At the mBEEF level, SnSi5 [C222] shows a V/N of 22.0 Å^3/atom. According to DFT (PBEsol), a sheet of SnGeS2Se2 has a calculated lowest direct band-gap energy E_dir of 0.624 eV. According to hybrid DFT (HSE06), cubic LaZn3O4 [Pm-3n] (remark: without LO-TO splitting) has an ω_max(Γ) of 489 cm^-1. At the r2SCAN+D3(BJ) level, triclinic C7H11NO5 [P-1] (+2% [010] uniaxial strain, lateral dimensions fixed) shows a mean distance to the closest neighbouring atom of 1.093 Å, a shortest C–neighbor distance in the first coordination shell of 1.079 Å and a distance from carbon to the furthest atom in its first coordination sphere of 1.401 Å. According to PET-OMat-S (machine-learned potential), tetragonal Ir3Au [P4/mmm] (remark: without LO-TO splitting) has an ω_max(Γ) of 195 cm^-1. At the PET-MAD-S 1.6 (machine-learned potential) level, chalcopyrite cadmium silicon diarsenide shows a VRH shear modulus G of 34.00 GPa, a Young's modulus E in the Hill approximation of 86.63 GPa, a c11 of 98.73 GPa, a c12 of 47.99 GPa, a c13 of 49.89 GPa and a c33 of 83.22 GPa. At the DFT (PBEsol) level, orthorhombic Fe5PtPdNi [Amm2] (under biaxial strain of -0.5% in the (001) plane) shows a V/N of 12.2 Å^3/atom. According to PET-OMat-S (machine-learned potential), trigonal NiCu4Al5 [P3m1] has a lowest optical phonon frequency at Γ (imaginary shown as negative) of 34.67 cm^-1. According to hybrid DFT (HSE06), trigonal NbTi2SnS8 [P3m1] has a density of states within about 0.4 eV of the Fermi energy of 0.213 states/eV per atom. At the HSE06+D3 level, rhombohedral strontium dibromide [R-3m] shows a V/N of 37.9 Å^3/atom. When SrBr2 (P4/n) is measured, the volume is 32.08 Å³/atom (diffraction). At the DFT (PBEsol) level, orthorhombic BiSbTe [Pnma] (remark: without LO-TO splitting) shows an ω_max(Γ) of 161 cm^-1. At the DFT (r2SCAN) level, monoclinic AuMnS2 [P2/c] (remark: doubtful: it relaxed to a cell whose proportions differ from the given one's by over 8%) shows a density of states within about 0.2 eV of the Fermi energy of 0.336 states/eV per atom, a DOS spin polarization near EF of 99.72 % and a max. atomic spin moment ms of 3.942 Bohr magnetons. At the DFT (r2SCAN) level, trigonal CaZrSeO6 [P312] (under biaxial strain of +1.6% in the (11-20) plane) (remark: doubtful) shows a hole effective mass (harmonic mean over directions) of 5.588 m0. According to DFT-LDA, C6Al2Cl10N2S4 [P-1] (at 1.5 GPa) has a conduction-band effective mass of 1.35 m0. At the DFT (PBEsol) level, tetragonal Nb3MoC4 [I4/mmm] shows a c33 of 721.9 GPa, a c44 of 163.1 GPa, a Poisson's ratio νH in the Hill approximation of 0.240, a polycrystalline longitudinal sound velocity of 8.630 km/s, a polycrystalline transverse sound velocity of 5.045 km/s and an elastic-constant Debye temperature TD of 753.7 K. At the HSE06+D3(BJ) level, triclinic C10H6Cl2N2S2 [P-1] (under 1 GPa) shows a conduction-band effective mass of 0.82 m0. According to DFT-LDA, trigonal PbCd2Se2Te [P3m1] (in the PbSn2Se2Te lattice) has a density of states within about 0.2 eV of the Fermi energy of 0.080 states/eV per atom. According to DFT (PBEsol), orthorhombic Pb3SnS2Se2 [Pmm2] (uniaxial strain ε = +0.5% along [100]) has a strain energy per atom of 0.124 meV/atom and a uniaxial stress (+ tensile, − compressive) of 0.309 GPa. According to SevenNet-0 (machine-learned potential), rhombohedral Y2Hf2Co3 [R-3m] (remark: doubtful: it relaxed to a cell whose proportions differ from the given one's by over 8%; without LO-TO splitting) has an ω_max(Γ) of 182 cm^-1. At the r2SCAN+D3(BJ) level, monoclinic Bi2Ga2Te3S3 [Pm] shows a V/N of 26.8 Å^3/atom. According to r2SCAN+rVV10, orthorhombic LiNi2 [Imma] has a magnetic moment per atom of 0.35 μB/atom. According to AM05, cubic ordered Mg0.75Cd0.25S [P-43m] has a calculated lowest direct band-gap energy E_dir of 2.722 eV. At the DFT (r2SCAN) level, tetragonal Sb4AlP5 [I-4m2] shows a density of states within about 0.2 eV of the Fermi energy of 0.333 states/eV per atom. At the LDA+U level, orthorhombic ZnCoO2 [Pmmm] (remark: doubtful) shows a conduction-band effective mass of 0.88 m0.